compound, symmetry, system, functional, result, measured
MnTaSi, No. 62, -, DFT-r2SCAN, bulk modulus 210 GPa, -
GeS2, No. 88, -, DFT-HSE06, volume 46.2 Å³/atom, GeS2 (I-42d): volume 22.88 Å³/atom (diffraction)
L12 Pt3Ni(211) slab, -, -, DFT-r2SCAN, surface energy 1.99 J/m2, -
SnRh4Co4Mn4Sb3, No. 123, -, DFT-r2SCAN, volume 14.4 Å³/atom, -
IrBi3Si4Te12, No. 146, -, r2SCAN+rVV10, density 6.45 g/cm³; cohesive energy 3.42 eV/atom, -
BaHgSe, P63/mmc, -, r2SCAN+rVV10, shear modulus 19 GPa; Young's modulus 50 GPa, -
Zn3Li6N4, No. 164, -, DFT-HSE06, theoretical least direct gap 1.74 eV, -
Sb4SiTe7, P-3m1, -, "the study of doping limits (r2SCAN+rVV10, against HSE06's band edges)", n-type doping limit below the conduction-band bottom 0.93 eV; p-type doping limit above the valence-band top 0.58 eV, -
GaAl5O9, C2/m, (100) surface, the study of adsorption in HSE06+D4 (starting from r2SCAN's structures), adsorption energy of F by HSE06+D4 2.40 eV, -
L12 GaPt3, -, -, DFT-r2SCAN, theoretical band gap 0.00 eV, -
Hf12MgN6S12, No. 162, -, DFT-r2SCAN, shear modulus 51 GPa; Young's modulus 130 GPa, -
Ru5WZr2B2(311) slab, No. 127, -, DFT-r2SCAN, work function 4.29 eV, -
K7AsS2, No. 62, -, HSE06+D3, theoretical band gap 1.52 eV, -
ZnCu16NiGe6(001) slab, No. 6, -, RPBE, adsorption energy of H by RPBE -0.16 eV, -
Zn2NF, No. 33, -, DFT-HSE06, magnetic moment 0.00 μB/atom, -
Zn3Si5N8, No. 1, -, DFT-r2SCAN, density 4.44 g/cm³; energy above competing phases 282 meV/atom; cohesive energy 4.89 eV/atom, -